DFT results

B1 BaTe; WC+SOC; computed E$_g$ 1.29 eV
ZrS$_2$, two-dimensional (2D) nanosheet, uniaxially strained by -1.5% along a shortest lattice vector; WC; lowest zone-centre optic mode frequency (negative when imaginary) 156.4 cm-1
MgNiO$_2$ (P3m1, #156); DFT (PBE); cell volume per atom 9.5 Å³/atom
ordered InSe$_{0.75}$S$_{0.25}$ (Cm, #8), -3% biaxial strain parallel to (100); PBE+D3(BJ); computed minimum direct band gap 0.931 eV
RbCd$_2$AsSe (I$\bar{4}$m2, #119); DFT (PBE); a-axis length 4.776 Å; c-axis length 15.39 Å; mass density 4.391 g cm⁻³; mean NN distance 2.791 Å
Heusler Ni$_2$MnSn (Fm$\bar{3}$m, #225); SevenNet-0 (machine-learned potential); cell volume per atom 13.8 Å³/atom; vs expt.: volume = 13.85 Å³/atom (diffraction)
RuRhCo2 (Cm); DFT (PBE); electronic DOS in a window of about ±0.2 eV centered on the Fermi energy 1.300 states/eV per atom; mean magnitude of the group velocity on the Fermi surface 2.717 10⁵ m/s; spin polarization P close to the Fermi level -0.13 %; maximum atom-resolved spin moment 1.434 μB
SnC3O8 (C2); DFT (PBEsol); mean C-site bond distance (CN = 4) 1.404 Å